Calculated properties

Ir₄ZnGa₃ in R3̄m by HSE06 hybrid DFT => ΔHf -0.58 eV/atom
Mg₄ScSe₅ in I4/mmm by MS0 => density of electronic states g(E) within roughly 0.2 eV on either side of the Fermi level 0.228 states/eV per atom
CO₂ phase V by Hartree-Fock => average volume per atom 7.4 Å^3/atom; vs experiment: CO2 (Pa-3): volume = 14.82 Å³/atom (150 K, diffraction)
LaAgZn₂Si in Imm2 by r2SCAN meta-GGA => crystallographic density Dx 6.888 g/cm^3, ⟨dNN⟩ 2.651 Å, a 4.230 Å, b lattice parameter 4.323 Å, c 10.70 Å, average nearest-neighbor distance at the 4-coordinate Ag site 2.590 Å
NiRuF₆ in P312 by MACE-MPA-0 (machine-learned potential) => average volume per atom 12.1 Å^3/atom
Cs₂NpI₆ in Fm3̄m by MS-PBEl => average volume per atom 54.8 Å^3/atom
PdGe₂ in Cmce, uniaxial strain ε = +4.5% along [001] by HSE06 hybrid DFT => average volume per atom 17.6 Å^3/atom
Hf₂InC MAX phase by r2SCAN meta-GGA => crystallographic density Dx 11.46 g/cm^3, ⟨dNN⟩ 2.481 Å, a 3.310 Å, c 14.78 Å, average nearest-neighbor distance at the 12-coordinate In site 3.221 Å; vs experiment: density = 11.57 g/cm³ (theoretical density from lattice parameters), a = 3.3, c = 14.73 Å (MAX phase)
Sb₂Se₂Te in R3m, sheared by +1.2% between the [112̄0] and [0001] axes by PET-OMAD-S+D3(BJ) (machine-learned potential) => total energy per atom referenced to zero strain 0.411 meV atom⁻¹, τ_shear 0.431 GPa
Mg3NiO4 in Cmmm by PET-OMat-S (machine-learned potential) => average volume per atom 9.6 Å^3/atom
Y₄C₃ in R3̄m, pressure: 4 GPa by r2SCAN meta-GGA => average volume per atom 18.7 Å^3/atom
Ag₃Cu₅ in P2/m by HLE17 (remark: doubtful: the k-mesh, or the interpolation on it, may be too coarse) => density of electronic states g(E) within roughly 0.2 eV on either side of the Fermi level 0.262 states/eV per atom